| Formula | Space group | System | Functional | Remark | Result | experiment |
|---|---|---|---|---|---|---|
| InBN2 | P-4m2 | - | DFT (PBEsol) | - | hole effective mass (harmonic mean over directions) 0.294 m_e; Hill-averaged shear modulus GH 113.6 GPa; Hill-averaged Young's modulus 290.7 GPa; elastic constant C11 397.8 GPa; elastic constant C12 73.34 GPa | - |
| TaNi2 | I4/mmm | - | r2SCAN meta-GGA | - | ab-plane ρ × λ 12.41 10⁻¹⁶ Ω m²; bulk resistivity × MFP, c direction 16.39 10⁻¹⁶ Ω m² | - |
| CdCl2 | R-3m | at 6 GPa | HSE06@PBE | - | calculated VBM–CBM gap 4.8 eV | CdCl2 (R-3m) at ambient pressure: band gap = 6.4 eV (single crystal, near-normal-incidence reflectance) |
| Ga2BP3 | P3m1 | - | HSE06 hybrid DFT | - | calculated lowest direct band-gap energy E_dir 1.727 eV | - |
| gamma-TiAl | P4/mmm | - | vdW-DF-cx | - | average DOS within approximately ±0.2 eV of the Fermi level 0.895 states/eV per atom; mean carrier speed at the Fermi energy 3.730 10⁵ m/s; direction-averaged Drude plasma frequency 4.897 eV; bare in-plane plasma frequency ωp,ab 5.079 eV; ħω_p,c 4.512 eV; ρ × λ (directional average) 8.708 10⁻¹⁶ Ω m² | - |
| B2 ScAg | Pm-3m | uniaxially strained by +3% along [001], zero transverse strain | DFT (PBEsol) | - | 300 K lattice-scattering resistivity in the basal plane 23.20 uOhm cm; c-axis electron-phonon resistivity at room temperature 24.06 uOhm cm; dimensionless electron–phonon coupling λel-ph 0.401; electron mean free path λ (300 K) 4.636 nm | - |
| BaIr2P2 | I4/mmm | - | PET-OMAD-S (machine-learned potential) | - | B0 98 GPa | - |
| zincblende gallium monophosphide | - | - | DFT (PBEsol) | - | Hill-averaged shear modulus GH 53.52 GPa; Hill-averaged Young's modulus 132.6 GPa; elastic constant C11 135.1 GPa; elastic constant C12 59.60 GPa; elastic constant C44 67.63 GPa; highest zone-center phonon frequency of the computed cell 358.9 cm^-1 | shear modulus = 55.3 GPa (isotropic average of measured elastic constants), Young's modulus = 140 GPa, C11 = 141.2 GPa (single crystal, 300 K), C12 = 62.03 GPa, C44 = 71.6 GPa (293 K) |
| KMgBi | P4/nmm | - | DFT (PBEsol) | - | lattice parameter a 4.870 Å; unit-cell edge length c 8.349 Å; density 4.568 g cm⁻³; mean nearest-neighbour distance 3.204 Å | a = 4.881, c = 8.377 Å (295 K, powder X-ray diffraction) |
| clausthalite (lead monoselenide) | - | - | DFT (PBEsol) | - | lattice thermal conductivity at room temperature, averaged over x, y and z 1.943 W/(m K); κl,avg (300 K, no isotope scattering) 1.952 W/(m K) | thermal conductivity = 0.017 W/(cm K), or 1.7 W/(m K) (298 K, lattice part) |
| HfSnTiN3 | I4mm | - | r2SCAN+SOC | doubtful: it includes the strain energy of another functional's geometry | E_f -0.9 eV/atom | - |
| NbRuPtTi | P4mm | - | PET-MAD-S 1.6 (machine-learned potential) | - | minimum optical phonon frequency ω_min at the Γ point (imaginary modes negative) 84.19 cm^-1 | - |
| magnesium germanium nitride | P3m1 | +0.75% biaxial strain parallel to (0001) | DFT (PBEsol) | - | ε⊥ (normal to the (0001) plane) -0.364 % | - |
| GeC | R-3m | +2% uniaxial strain along [1-100] | DFT (PBEsol) | - | unit-cell edge length c 16.37 Å; density 5.613 g cm⁻³; mean nearest-neighbour distance 1.783 Å; minimum first-shell distance around Ge 2.008 Å; longest Ge bond length in the first coordination shell 2.025 Å; avg. transverse strain εT -0.259 % | - |
| L12 NbRh3 | - | - | DFT (PBE) | - | B0 254 GPa | - |
| WMoB | P3m1 | - | DFT (PBEsol) | - | B0 287 GPa | - |